Crystal	Symmetry	System	measured	Method	Remark	Result
Ti	P6/mmm	+1% uniaxial strain along [11-20], other dimensions held	-	GFN1-xTB (tight binding)	without LO-TO splitting	top optical phonon 275 cm-1
VReS4	P-6m2	-	-	rev-vdW-DF2	-	theoretical band gap 0.00 eV
Sr2ZrTiO6	I4/m	-	-	r2SCAN	-	theoretical band gap 3.17 eV
W2Mo	Cmme	+1.2% (001) biaxial strain	-	PET-MAD-S 1.6 (machine-learned potential)	-	energy relative to the unstrained cell 5.447 meV/atom; mean in-plane stress, positive in tension 4.550 GPa
cristobalite-type boron phosphate	-	-	-	LDA	-	mean electron mass 0.58 m_e
Ba2ZrTiO6	P4/mmm	at a pressure of 8 GPa	-	HSE06	-	theoretical smallest direct gap 3.894 eV
MgCdSTe	R3m	+1% biaxial strain in the (11-20) plane, other dimensions held	-	PBE	without LO-TO splitting	top optical phonon 247 cm-1
SnZnO2	P4/nmm	-	-	HSE06@PBE	-	theoretical smallest direct gap 2.053 eV
LuAlTa2O8	P2	-	-	mBJ	-	mean electron mass 2.19 m_e
Ta3Ru2	P4/mmm	(100) in-plane biaxial strain of +1%, no out-of-plane cell relaxation	-	PBEsol	-	mean distance to the nearest neighbour 2.754 Å; shortest distance from Ru to its first shell of neighbours 2.729 Å; longest distance from Ru to its first shell of neighbours 3.308 Å
chromium(II) fluoride	P2_1/c	[100] axis strained uniaxially by +0.75%	CrF2 (P21/c): a = 3.505 Å (diffraction cell quoted from ICSD 31827, on the paper's own axes); unstrained CrF2 (P21/c): density = 3.79 g/cm³ (298 K)	r2SCAN	-	lattice constant a 3.572 Å; lattice constant b 4.668 Å; lattice constant c 5.530 Å; density 3.839 g/cm³; mean distance to the nearest neighbour 1.981 Å; shortest distance from F to its first shell of neighbours 1.981 Å
ZnAlGaSe4	I-4	-	-	PBEsol	-	lattice constant a 5.504 Å; lattice constant c 10.88 Å; density 4.815 g/cm³; mean distance to the nearest neighbour 2.415 Å